Calculated properties

Formula; Space group; System; Method; Result; experimental value
Rb2Pt3TiI6Cl6; P-1; (212) surface; r2SCAN meta-GGA; surface energy per unit area 0.09 J m-2; -
Mo5P3; P2_1/m; compare: mixture; BEEF-vdW against the same mixture relaxed again; BEEF-vdW decomposition energy ΔEd (compound minus competing-phase mixture) 21 meV atom⁻¹; -
K6PbMgSc4S12; P2/m; -; an optimally tuned hybrid with spin-orbit coupling; computed bandgap energy 1.90 eV; -
FeGaB; Pmmm; -; r2SCAN meta-GGA; heat of formation -0.08 eV per atom; -
ordered AlAs0.8P0.2; C2; -; r²SCAN+rVV10; heat of formation -0.63 eV per atom; -
IrO(AsO4); C2/c; -; r²SCAN+rVV10; computed bandgap energy 0.00 eV; -
KBaBi2MnFe3O10; Pmm2; -; r2SCAN meta-GGA; magnetic moment per atom 0.00 μ_B/atom; -
HoFe4Al8; I4/mmm; (111) surface; r2SCAN meta-GGA; surface energy per unit area 1.81 J m-2; -
Co2Pd; P-3m1; -; r2SCAN meta-GGA; magnetic moment per atom 1.35 μ_B/atom; -
Y2InGe2; P4/mbm; -; r2SCAN meta-GGA; computed bandgap energy 0.00 eV; -
LaVAs2; P4/nmm; -; r2SCAN meta-GGA; heat of formation -1.07 eV per atom; -
Mn6Sn; C2/m; -; r2SCAN meta-GGA; average volume per atom 15.8 Å³/atom; -
W2AlB2; Cmmm; -; DFT (PBEsol); bulk modulus B 270 GPa; -
hexagonal Pd2Ge; -; reaction: uptake_S; the RPA on a reaction (on r²SCAN's orbitals); energy released on reaction with solid S (RPA) 0.30 eV per S atom; -
Cu2Hg2SiSe5; P2_1; -; r²SCAN+rVV10; computed lowest direct bandgap 0.23 eV; -
MnFeRu4SnSb; P4/mmm; -; r2SCAN meta-GGA; average volume per atom 14.8 Å³/atom; -
cubic double perovskite Ba2YNbO6; -; -; r2SCAN meta-GGA; heat of formation -3.40 eV per atom; -
Cd2AsSe4F; P1; -; r²SCAN+rVV10; heat of formation -0.68 eV per atom; -
PdIn2GeTe5; P1; -; r²SCAN+rVV10; magnetic moment per atom 0.00 μ_B/atom; -
Y3ScSi3; R3c; -; r2SCAN meta-GGA; magnetic moment per atom 0.00 μ_B/atom; -
Mn5FeGe2; P-4m2; (112) surface; r2SCAN meta-GGA; surface energy per unit area 1.35 J m-2; -
Cu15CoFe2Sc18O39; P-62m; -; r²SCAN+U; heat of formation -2.68 eV per atom; -
tetragonal Zn2TiO4; -; -; r2SCAN meta-GGA; average volume per atom 10.8 Å³/atom; volume = 10.81 Å³/atom (diffraction)
CaRuInGe2; C2/m; -; r2SCAN meta-GGA; "D_calc 6.37 g/cm3; signed distance to the hull of all other phases (positive above) 93 meV atom⁻¹; atomization energy per atom 4.11 eV per atom; N(EF) 0.35 per eV per atom"; -
PbW2O6; P4/mmm; no spin; r2SCAN meta-GGA; computed bandgap energy 0.00 eV; -
MnCrO2; I-42d; -; r²SCAN+U; computed lowest direct bandgap 1.28 eV; -
Rb2ScSbSe4; R-3m; -; r²SCAN, harmonic; "r2SCAN wavenumber of the lowest Γ-point optical phonon (negative when imaginary) 33 cm-1; frequency of the top phonon branch at Γ at the r2SCAN level, ignoring LO-TO splitting 267 cm-1; softest cell-doubling zone-boundary phonon in r2SCAN (imaginary frequencies given as negative) 21 cm-1; r2SCAN most negative phonon frequency (0 if no imaginary modes) 0 cm-1; ω_max (r2SCAN) 275 cm-1; r²SCAN mean phonon frequency 113 cm-1"; -
orthorhombic SrCuO2; -; -; r2SCAN meta-GGA; elastic modulus (E) 125 GPa; -
Cu2AuO3; P42/mmc; -; the learned potential PET-MAD, at its own relaxed structure and not DFT's; "MLIP-relaxed volume 12.01 Å³/atom; MLIP formation energy (MLIP-relaxed structures) -0.417 eV per atom; formation energy with respect to competing phases, with relaxations and energies from the same ML interatomic potential 121 meV atom⁻¹"; -
Mn2Si3O8; P-4; -; r2SCAN meta-GGA; bulk modulus B 51 GPa; -
CaZnSnN2; P4/nmm; -; r2SCAN meta-GGA; magnetic moment per atom 0.00 μ_B/atom; -
LaYMgO4; P2_1/c; -; r2SCAN meta-GGA; computed lowest direct bandgap 4.24 eV; -